With PBE+D3(BJ), we obtain for monoclinic MoReS₂Se₂ (Cm, monoclinic) ((100)-plane biaxial strain: +1.6%, cell clamped out of plane) an average nearest-neighbor distance ⟨dNN⟩ of 2.433 Å, a d_min(Mo–first shell) of 2.403 Å and a longest Mo–X distance (X = first-shell neighbor) of 2.585 Å.
With DFT (PBE), we obtain for TaNbO4 (P-421m) (+0.75% shear strain between [001] and [100]) an average nearest-neighbor distance ⟨dNN⟩ of 2.027 Å, a d_min(Ta–first shell) of 2.025 Å and a longest Ta–X distance (X = first-shell neighbor) of 2.071 Å.
Calculations on orthorhombic YSc₂InN₄ (Pmm2, orthorhombic) ((001) in-plane biaxial strain of +1.6%) with DFT (PBEsol) yield an E(ε) − E(0) of 7.791 meV atom⁻¹ and a mean biaxial stress (tension positive) of 6.159 GPa.
Calculations on rhombohedral ordered In₀.₆₂₅Al₀.₃₇₅P (R3m, rhombohedral) (ordered, space group R3m, 38% unlike pairs) with DFT (PBEsol) yield a formation energy per atom of -0.32 eV per atom.
Calculations on tetradymite-type Sb₂SeTe₂ ([112̄0], [0001] shear strain component = +2.25%) with PBE+D3(BJ) yield a lowest ω_opt(Γ) (< 0 if imaginary) of 46.92 cm⁻¹.
With r2SCAN meta-GGA, we obtain for orthorhombic barium peroxide (BaO₂) (Pnma, orthorhombic) a volume per atom of 16.7 Å^3/atom. In experiments on BaO2 (I4/mmm), the volume is 16.33 Å³/atom (diffraction).
With DFT (PBE), we obtain for cubic cesium lead trichloride ((001) in-plane biaxial strain of -0.8%) a mass per unit volume of 4.003 g/cm3, an average nearest-neighbor distance ⟨dNN⟩ of 3.081 Å, a d_min(Cs–first shell) of 4.016 Å, a longest Cs–X distance (X = first-shell neighbor) of 4.038 Å and an out-of-plane strain normal to (001) of 0.271 %. Measurements on unstrained CsPbCl3 (cubic perovskite, Pm-3m) find a density of 4.168 g/cm³ (323 K, X-ray).
With DFT (PBEsol), we obtain for orthorhombic ordered Hf₀.₅Zr₀.₅NbSi₂ (Pmmm, orthorhombic) a volume per atom of 16.3 Å^3/atom.